Crystal & Symmetry & Case & observed & Method & Remark & Result \\
\hline
Cu$_{2}$NiSn & Pm & - & Cu2NiSn (Fm-3m): volume 13.26 Å³/atom (diffraction) & MACE-MPA-0 (machine-learned potential) & - & V/N 13.8 Å³/atom \\
beta-tin Ge & I4$_{1}$/amd & - & Ge (Fd-3m): volume 22.64 Å³/atom (298 K, diffraction) & MACE-MPA-0 (machine-learned potential) & - & V/N 19.6 Å³/atom \\
otavite (CdCO$_{3}$) & - & - & volume 11.39 Å³/atom (diffraction) & DFT-r2SCAN & - & V/N 11.6 Å³/atom \\
ZnAl$_{2}$S$_{4}$ & Fd-3m & - & - & DFT-PBEsol & - & bulk modulus B 93 GPa \\
SnGe$_{2}$O$_{6}$ & C2 & -1% biaxial strain in the (010) plane & - & DFT-PBEsol & - & E$_{strain}$ 0.862 meV per atom; mean in-plane stress σ$_{∥}$ (positive = tensile) -0.749 GPa \\
MgSiAs$_{2}$O$_{8}$ & Amm2 & -2% uniaxial strain along [010] & - & PET-MAD-S 1.6 (machine-learned potential) & - & V/N 11.0 Å³/atom \\
WN & P63mc & - & WN (hexagonal, P-6m2): density 15940 kg/m³ & DFT-PBEsol & - & lattice parameter a 5.675 Å; c-axis lattice parameter 5.740 Å; volumetric mass density 16.42 g/cc; mean nearest-neighbour distance 2.155 Å; shortest W–X distance (X in the first shell) 2.148 Å; maximum first-shell W–neighbour separation r$_{max}$ 2.213 Å \\
CrTiMoN$_{3}$ & P3m1 & - & - & DFT-PBE & doubtful & V/N 9.3 Å³/atom \\